Formula	Symmetry	Method	Bulk modulus B [GPa]	observed
kieserite-type MgSeO4·H2O	C2/c	DFT-PBEsol	49	-
Nb1 O5 Sb1	Cc	DFT-r2SCAN	76	-
Cs1 Pt5 Sn1 Te2	Cmmm	DFT-r2SCAN	48	-
Mg2 Zn1	I4/mcm	DFT-r2SCAN	51	-
Zr4Ru7Si2Sb2	Cmm2	DFT-PBEsol	209	-
Ag2Ge2O7	C2/c	DFT-r2SCAN	52	-
ordered In₀.₅Ga₀.₅N	P4̄m2	DFT-r2SCAN	164	-
barium cyanamide	R3̄m	r2SCAN+rVV10	66	BaCN2 (tetragonal, I4/mcm): bulk modulus 69 GPa (powder, 300 K, high-pressure synchrotron X-ray diffraction in diamond anvil cell)
B6 Er2 Rh9	P6/mmm	DFT-r2SCAN	222	-
NiCrO4	Cmcm	DFT-r2SCAN	88	-
Ge3 Ta5	P4mm	DFT-r2SCAN	189	-
magnesium orthotitanate	P4₁22	DFT-r2SCAN	160	Mg2TiO4 (alloy, Fd-3m): bulk modulus 175 GPa (synchrotron XRD in diamond-anvil cell to 14.9 GPa)
Au1 O32 Ti15	P1̄	DFT-r2SCAN	210	-
Ca2 Hf1 O10 Ta2 Tl2	P2₁/c	DFT-r2SCAN	54	-
zinc germanium nitride	I4̄2d	DFT-r2SCAN	187	-
pyrochlore Mn₂Sc₂O₇	-	DFT-r2SCAN	230	-
Ge8 N10 Zn1	R3̄	DFT-r2SCAN	40	-
La2CoO4	I4/mmm	DFT-r2SCAN	138	-
Gd2 Mn2 O7	Ima2	DFT-r2SCAN	188	-
Ni1 Pt2 Ti1	P4/mmm	DFT-r2SCAN	243	-
Gd1 O4 Rb2 Sc1	Pbcm	DFT-r2SCAN	93	-
As2 Ba2 Cd1	Cmc2₁	DFT-r2SCAN	38	-
Ca1 Hf7 S12	Cmcm	DFT-r2SCAN	67	-
Al2 Mn1 O5	Cmcm	DFT-r2SCAN	210	-
F1 O35 Pb12 Tc1 Ti11	Fmm2	DFT-r2SCAN	77	-
Na1 Ni2 O4	P2₁/m	r2SCAN+U	90	-
Co3 Li5 Ni2 O10	P1̄	DFT-r2SCAN	151	-
Na2DyTcO6	P21/c	DFT-r2SCAN	97	-
iron palladium	P4/mmm	DFT-r2SCAN	173	-
B2 Co9 O50 Si16 Ti3	P1̄	r2SCAN+U+rVV10	83	-
Ir2 Nb3 Pt6 W1	Pmm2	DFT-r2SCAN	285	-
Ba1 O4 Si1 Sr1	Pnma	DFT-r2SCAN	87	-